DFT results

We ran B1WC on Cd4AsSe2I (Fmm2) and found that its computed band gap is 1.2 eV.

We ran HSE06+D3 on CaAu2GeS2Se2 (C2) (-2.4% biaxial strain in the (100) plane) and found that its computed band gap is 2.0 eV.

When VWMoSe6 (P3m1, trigonal) (lattice parameters set to NbWMoSe6 values) is calculated with DFT (r2SCAN), the computed band gap is 0.0 eV.

When Rb2K2AuBr2Cl (P2/m, monoclinic) is calculated with DFT (r2SCAN), the computed band gap is 3.5 eV.

When TiZr2Ru4Ge2Si2 (Immm, orthorhombic) is calculated with DFT-PBEsol, the computed band gap is 0.0 eV.

When Ru3GaGe2 (P-6m2, hexagonal) is calculated with DFT-PBEsol, the computed band gap is 0.0 eV.

When fcc Ir (Fm-3m) is calculated with MN12-SX, the computed band gap is 0.0 eV. Experiment gives it a band gap of 0 eV (a metal, no gap).

When MgHg3Se4 (Pmm2, orthorhombic) is calculated with hybrid DFT (HSE06), the computed band gap is 0.6 eV.

When La3LuBiSb3 (Amm2, orthorhombic) ((001) biaxial strain, ε = +0.75%) is calculated with DFT-PBEsol, the computed band gap is 0.0 eV.

We ran HSEsol on Mn5Fe (Cm, monoclinic) ((100) biaxial strain, ε = -1.6%) and found that its computed band gap is 0.0 eV.

We ran DFT (r2SCAN) on Sn5Se2Te3 (Immm, orthorhombic) (lattice parameters set to Pb5Se2Te3 values) (remark: doubtful: the gap is so narrow that the bands may be crossed or inverted) and found that its computed band gap is 0.1 eV.

We ran hybrid DFT (HSE06) on SbAl7P2As6 (Pm) and found that its computed band gap is 0.4 eV.

When MgGeO3 (P4mm) is calculated with GW (G0W0@PBE), the computed band gap is 3.7 eV. In experiments on MgGeO3 (Pbca), the optical gap is 5.68 eV (polycrystal, 295 K, diffuse reflectance).

We ran rev-vdW-DF2 on ZrPtAl (P-62m, hexagonal) ([1-100] axis strained uniaxially by -3%) and found that its computed band gap is 0.0 eV.

When C28H14Br2N4 (P-1) is calculated with HSE06+D3(BJ), the computed band gap is 0.3 eV.

We ran DFT-PBEsol on La2Pt3ZnSn4 (P-4m2) (+3% biaxial strain in the (001) plane) and found that its computed band gap is 0.0 eV.